[OFR2] Au1 Ga2 Pd1 Sr1 (space group #67), neutral antisite gold on the gallium sublattice (4-fold site), 30-atom cell: density of states N(E) averaged over approximately EF ± 0.4 eV = 0.484 states/eV per atom
[r2SCAN meta-GGA] FrRb2Ag3As2 (space group R-3m), Si substituting for As, 1 in 8: total spin magnetic moment of the cell = 1 μB, maximum local spin moment = 0.243 μB
[SOGGA] beta-Ti3Au (space group #223), indium substitutional on titanium, 1 in 24 (remark: doubtful: it includes the strain energy of another functional's geometry): substitution energy E_sub = 0.72 eV
[r2SCAN meta-GGA] Mn2 S8 Ti1 V1 (space group #2): magnetic moment per atom = 0.58 μ_B/atom
[PBEsol+D3(BJ)] Ga1 In1 O5 Sr2 (space group #46): calculated electronic band gap = 1.64 eV
[DFT (PBEsol)] Ba2V3O9 (space group P21), P substituting for V (site 1 of 3), 1 in 6: total spin magnetic moment of the cell = 2 μB, maximum local spin moment = 0.729 μB
[r2SCAN meta-GGA] Au5 Sc1(10-10) (space group #189), 8.6 Å film: surface energy γ = 0.99 J m-2
[r2SCAN+SOC] LaPdGaAl (space group R3m), Cd substituting for Ga, 1 in 8: density of states N(E) averaged over approximately EF ± 0.4 eV = 0.662 states/eV per atom
[DFT-LDA] Ru1 Zn3 Zr2 (space group #166), neutral antisite zirconium on the ruthenium sublattice, 24-atom cell, from the pure elements (remark: doubtful: it includes the strain energy of another functional's geometry): energy of formation = 0.42 eV
[r2SCAN meta-GGA] Nb1 Ru3 Ta2(1 1 0) (space group #123), 4.3 Å film (remark: doubtful): density of states N(E) averaged over approximately EF ± 0.2 eV = 1.140 states/eV per atom
[r2SCAN meta-GGA] Cd2 S2 Se1 Sn1(11-20) (space group #156), 5.9 Å film: vacuum work function = 4.46 eV
[HSEsol] Au2 Y1(0 0 1) (space group #139), 13.4 Å film (remark: doubtful: it includes the strain energy of another functional's geometry): surface energy γ = 1.57 J m-2
[DFT (PBEsol)] H4CuBO4Cl (space group P4/n), neutral B vacancy, 44-atom cell: total spin magnetic moment of the cell = 2.997 μB, maximum local spin moment = 0.577 μB
[r2SCAN meta-GGA] Co1 Fe1(1 1 0) (space group #221), 7.9 Å film: density of states N(E) averaged over approximately EF ± 0.2 eV = 0.445 states/eV per atom, DOS spin polarization near EF = -38.82 %, maximum local spin moment = 3.148 μB, orbital magnetic moment μL of the most magnetic species = 0.055 μB
[HSE06 hybrid DFT] SrZn (space group Pnma) (remark: doubtful: it includes the strain energy of another functional's geometry): formation energy per atom = -0.16 eV atom⁻¹
[DFT (PBEsol)] Cu1 In1 Sb1 (space group #216): atomic volume = 21.7 Å3/atom
[DFT (PBEsol)] Ge3 Y5 (space group #69), neutral germanium-site vacancy (9-fold site), 32-atom cell: density of states N(E) averaged over approximately EF ± 0.4 eV = 1.106 states/eV per atom
[HISS] Cl1 Cu1 I1(1 0 0) (space group #2), 8.1 Å film: vacuum work function = 7.05 eV
[HSE03] Be2 Ru1(10-10) (space group #194), 3.7 Å film (remark: doubtful: it includes the strain energy of another functional's geometry): surface energy γ = 3.06 J m-2
[r2SCAN meta-GGA] perovskite GdTiO3: magnetic moment per atom = 1.60 μ_B/atom; vs lab value: saturation moment per atom = 1.216 μB (single crystal, 5 K, vibrating-sample magnetometry at 9 T)
[HSE06 hybrid DFT] Au2 Ga1 Sb1(1 1 0) (space group #122), 8.0 Å film: calculated electronic band gap = 0.00 eV
[r2SCAN meta-GGA] kagome-staircase Ni3V2O8, copper substitutional on nickel (site 2 of 2), 1 in 6 (remark: doubtful: two programs disagree under PBEsol): total spin magnetic moment of the cell = 11 μB
[HSE06 hybrid DFT] ScInN2 (space group Pmc21), (010) surface, 18.3 Å film: calculated smallest valence-to-conduction band gap at the same k-point = 2.726 eV
[DFT (PBEsol)] cubic Laves phase YbCo2 (remark: doubtful): density of states N(E) averaged over approximately EF ± 0.4 eV = 2.658 states/eV per atom